Computed values

Formula; Space group; System; Functional; Remark; Result; observed
AgCu2Sn; #6; uniaxial [010] strain of +0.8%; LDA; -; "longest Cu–X distance (X = first-shell neighbor) 3.085 Å; mean strain normal to the load axis -0.370 %"; -
GdNi7Au2Ag2; #166; -; PBE+U; -; volume per atom 14.8 Å3/atom; -
Hf2Zr2VN5; #166; -; PET-OMat-S (machine-learned potential); -; "polycrystalline shear modulus in the Voigt-Reuss-Hill approximation 135.6 GPa; aggregate Young's modulus Y (VRH) 342.0 GPa; elastic modulus C11 402.5 GPa; elastic modulus C12 146.4 GPa; elastic modulus C13 164.0 GPa; elastic modulus C33 391.6 GPa"; -
CuBiPCl; P3m1; -; MACE-MPA-0+D3(BJ) (machine-learned potential); "doubtful: it relaxed to a cell whose proportions differ from the given one's by over 8%; without LO-TO splitting"; ω_max(Γ) 226 cm-1; -
BST 50/50 (BaSrTi2O6); #225; under biaxial strain of +1.5% in the (001) plane, other dimensions fixed; r2SCAN; -; "average nearest-neighbor distance 2.159 Å; shortest Sr–neighbor distance in the first coordination shell 2.819 Å; longest Sr–X distance (X = first-shell neighbor) 2.840 Å"; -
In4SnSiO10; Amm2; -; PBEsol; without LO-TO splitting; ω_max(Γ) 798 cm-1; -
BAlAsBi; #160; -; PBEsol; -; lowest zone-center optical phonon frequency (negative if imaginary) 64.32 cm-1; -
HfSi3C4; #156; -; PBEsol; -; calculated band gap Eg 0.89 eV; -
Al3GaP4; #215; -; PBE; -; "lattice parameter a 5.506 Å; crystal density 2.731 g cm⁻³; average nearest-neighbor distance 2.383 Å"; -
zirconium titanate (ZrTiO4); #115; -; rSCAN; -; calculated lowest direct bandgap 2.797 eV; ZrTiO4 (alloy, Pbcn): band gap = 3.65 eV (diffuse reflectance at room temperature)
germanium (Ge); #194; -; rev-vdW-DF2; -; N(E) within ~0.2 eV of EF 0.441 states/eV per atom; -
pyrochroite MnH2O2; -; -; rev-vdW-DF2; not the ground state; "reciprocal of the direction-averaged inverse hole effective mass 1.208 m_e; polycrystalline shear modulus in the Voigt-Reuss-Hill approximation 30.48 GPa; aggregate Young's modulus Y (VRH) 76.47 GPa; elastic modulus C11 131.1 GPa; elastic modulus C12 55.33 GPa; elastic modulus C13 21.42 GPa"; -